First-principles data

crystal	space group	system	observed	theory	result
MnFeCo3	R3m	-	-	r2SCAN meta-GGA	energy of formation -0.14 eV/atom
Cu2TiF6	P-31m	-	-	r2SCAN+U	density 4.53 g/cm³; energy above competing phases 113 meV/atom
CuPN2	I-42d	-	-	HSE06, on the structure from r2SCANh, of the electrons alone, at long wavelengths	refractive index in HSE06 2.323; birefringence in HSE06 0.020
PtO2 (platinum(IV) oxide)	R-3m	compare: structure	PtO2 (phase not stated): formation enthalpy = -134 kJ/mol (298 K)	DFT (PBE)	volume in PBE 14.67 Å³ per atom; formation energy in PBE -0.478 eV per atom
Co8H	P-3m1	-	-	r2SCAN meta-GGA	magnetisation μ0M in r2SCAN 1.85 T
rhombohedral double perovskite Ba2BiSbO6	-	-	-	DFT (PBE)	calculated least direct gap 2.60 eV
CrH(NH2)2	C2/c	-	-	r2SCAN meta-GGA	largest atomic moment 2.11 μB; magnetisation 0.00 T; lead of parallel spins over the best other order -116 meV per magnetic atom
Ra2AcTaO6	Fm-3m	-	-	r2SCANh	volume 17.4 Å³/atom
TaRh2	Pnma	-	-	r2SCAN meta-GGA	density 14.16 g/cm³; cohesive energy 6.90 eV/atom; states at Fermi level 0.427 per eV per atom
TaNbB2O8	I-4m2	-	-	r2SCAN meta-GGA	energy of formation -2.86 eV/atom
Nd3Pt7Sb4	C2/m	-	-	r2SCAN meta-GGA	energy of formation -0.97 eV/atom
NiPtF6	R-3	-	density = 6.35 g/cm³ (LiSbF6 type, powder)	DFT (PBE)	density 5.99 g/cm³; energy above competing phases -80 meV/atom; cohesive energy 3.66 eV/atom
LiSbO3	C2/m	-	-	r2SCAN meta-GGA	energy of formation -1.84 eV/atom
Li2BaCr2O8	R-3	-	-	r2SCAN meta-GGA	density 3.94 g/cm³; energy above competing phases 20 meV/atom; cohesive energy 5.01 eV/atom
Sc3Os2Al	P4/mmm	-	-	r2SCAN meta-GGA	energy of formation -0.51 eV/atom
Li2SrCrN3	Pbca	-	-	HSE06 hybrid DFT	calculated band gap 2.31 eV
Be2GaPTe2	P3m1	-	-	HSE06 hybrid DFT	calculated band gap 2.02 eV
SnTa2MoS6	P6322	-	-	r2SCAN with spin-orbit coupling	Rashba coefficient of the conduction edge in r2SCAN 0.59 eV Å; share of the conduction edge's spins on one axis in r2SCAN 100 %; overall share of the conduction edge's spins on one axis in r2SCAN 100 %; valley splitting of the valence edge in r2SCAN 0.000 meV
Li2MgSiO4	I-4	-	-	r2SCAN meta-GGA	electronic permittivity by r2SCAN 2.60
Sr2PtGeO6	I4/m	-	-	r2SCAN meta-GGA	density 7.61 g/cm³; energy above competing phases 95 meV/atom; cohesive energy 5.05 eV/atom
CsAuC2	P4/mmm	-	-	HSE06 hybrid DFT	calculated least direct gap 2.88 eV; density 4.81 g/cm³; energy above competing phases 313 meV/atom
K2PtS2	Immm	-	volume = 23.82 Å³/atom (diffraction)	r2SCAN+rVV10	volume 23.6 Å³/atom
BaAl2O4 (barium monoaluminate)	P6322	-	BaAl2O4 (P63): density = 3.99 g/cm³	r2SCAN meta-GGA	density 4.07 g/cm³; cohesive energy 6.26 eV/atom
CsNO2 (cesium nitrite)	P3121	-	-	r2SCAN+rVV10	shear modulus 3 GPa; Young's modulus 9 GPa